Simulation summary

compound	space group	system	theory	remark	result	expt.
CsBaI₃	Pm-3m, cubic	-	PET-OMat-S (machine-learned potential)	without LO-TO splitting	highest zone-center phonon frequency 112 cm-1	-
Zn3S2Te	P3m1	-	r²SCAN	-	volume 22.4 Å³/atom	-
WCrO₄	P-42₁m, tetragonal	under biaxial strain of -1.5% in the (110) plane	PBEsol	-	net magnetic moment 0.00 μB/atom	-
SnPbSi₄Ge₆	Pm, monoclinic	under biaxial strain of -3% in the (010) plane	RPBE+SOC	-	density of states within about 0.4 eV of the Fermi level 0.055 states/eV per atom	-
CoIrNiSi₆	P3m1, trigonal	-	MACE-MPA-0 (machine-learned potential)	-	formation energy -0.45 eV/atom	-
Sc4GaN5	I4/mmm	-	r²SCAN	-	formation energy -1.76 eV/atom	-
wurtzite gallium nitride	P6₃mc, hexagonal	under biaxial strain of +1.5% in the (11-20) plane	GFN1-xTB (tight binding)	-	volume 13.2 Å³/atom	unstrained GaN (P63mc): volume = 11.52 Å³/atom (diffraction)
LaYPt₄Pb₄	P4mm, tetragonal	-	PBEsol	-	density 12.81 g/cm³; mean distance to the nearest neighbour 2.796 Å; lattice constant a 4.659 Å; lattice constant c 10.97 Å; mean distance from the Pb site to its first shell of neighbours 2.724 Å	-
VNbO₄	I-4m2, tetragonal	uniaxial strain ε = -0.75% along [001]	PET-OMat-S (machine-learned potential)	-	volume 12.9 Å³/atom	-
BiSe	P21/c	-	PBE+D3(BJ)	-	bulk modulus 32 GPa	-
germanium nitride	I-43d, cubic	-	r²SCAN	-	calculated band gap 2.40 eV	-
In₃GaS₄	Cm, monoclinic	-	PET-OMAD-S+D3(BJ) (machine-learned potential)	-	shear modulus (Hill average) 20.11 GPa; Young's modulus (Hill average) 51.34 GPa	-
SnWO₅	I4mm, tetragonal	-	r²SCAN	-	calculated band gap 2.50 eV	-
LaCuOSe	P4/nmm	-2% uniaxial strain along [100]	PBEsol	without LO-TO splitting	highest zone-center phonon frequency 450 cm-1	-
ZrMoN₂	R-3m, rhombohedral	fixed TiMoN₂ cell	PBEsol	-	calculated band gap 0.00 eV	-
CdZnSeS	Pmm2, orthorhombic	-3% (001) biaxial strain, out-of-plane dimension fixed	GW (G0W0@PBE)	-	calculated band gap 1.80 eV	Cd0.5Zn0.5S0.5Se0.5 (wurtzite, P63mc): band gap = 2.45 eV (film, 300 K, optical transmission)
β-InGaO₃	-	under biaxial strain of -0.8% in the (001) plane	PBEsol	-	volume 12.3 Å³/atom	unstrained InGaO3 (P63/mmc): volume = 11.42 Å³/atom (diffraction)
AlB₃N₂P₂	Pmm2, orthorhombic	-	rev-vdW-DF2	-	volume 13.0 Å³/atom	-
InGaAlN3	Cmc21	-	PBEsol	-	mean electron effective mass 0.17 m_e	-
MgCu2	Fd-3m	-2.25% biaxial strain in the (111) plane	LDA (VWN)	-	density of states within about 0.2 eV of the Fermi level 0.399 states/eV per atom	-
BaSrTiRuO6	P4mm	-0.75% biaxial strain in the (110) plane	vdW-DF2	doubtful	spin polarisation near the Fermi level 10.14 %; largest spin moment on one atom 0.258 μB	-
face-centered cubic magnesium	-	-	LDA	doubtful: it includes the strain energy of another functional's geometry	energy relative to the P63/mmc structure -2.36 meV/atom	-
Ba₂TiRuO₆	P4/mmm, tetragonal	-	r²SCAN	-	density of states within about 0.2 eV of the Fermi level 0.144 states/eV per atom; spin polarisation near the Fermi level -83.20 %	-
gallium bismuthide	Pm-3m, cubic	-	MACE-MPA-0 (machine-learned potential)	-	volume 25.6 Å³/atom	-
Fe₅Ni	R-3m, rhombohedral	under biaxial strain of -0.8% in the (11-20) plane	MACE-MPA-0 (machine-learned potential)	-	volume 13.7 Å³/atom	-
Zn₂SeTe	P-4m2, tetragonal	[110] axis strained by +2%, remaining dimensions unchanged	PET-MAD-S 1.6+D3(BJ) (machine-learned potential)	without LO-TO splitting	highest zone-center phonon frequency 194 cm-1	-
RuFeSe₄	P2/m, monoclinic	-	PBEsol+U	-	mean electron effective mass 0.52 m_e	-
Zr2S2SeTe	-	sheet, +6% biaxial strain in its plane	PBE	-	energy relative to the unstrained cell 61.68 meV/atom; mean in-plane stress, positive in tension 3.619 N/m	-
Zr₄Nb₂C₃N₃	P-3m1, trigonal	-	PBEsol	-	density of states within about 0.4 eV of the Fermi level 0.296 states/eV per atom	-
27R-silicon carbide	-	-	PBEsol	-	lattice constant a 3.080 Å; lattice constant c 68.04 Å; density 3.216 g/cm³; mean distance to the nearest neighbour 1.886 Å; shortest distance from Si to its first shell of neighbours 1.885 Å; longest distance from Si to its first shell of neighbours 1.895 Å	a = 3.073, c = 67.86 Å (27R), density = 3.21 g/cm³ (27R)
CoIn₃	P4₂/mnm, tetragonal	-	MS2	doubtful: it includes the strain energy of another functional's geometry	formation energy -0.06 eV/atom	-
Ca4SbNbS8	C2/m	-	PET-OMat-S (machine-learned potential)	-	volume 24.8 Å³/atom	-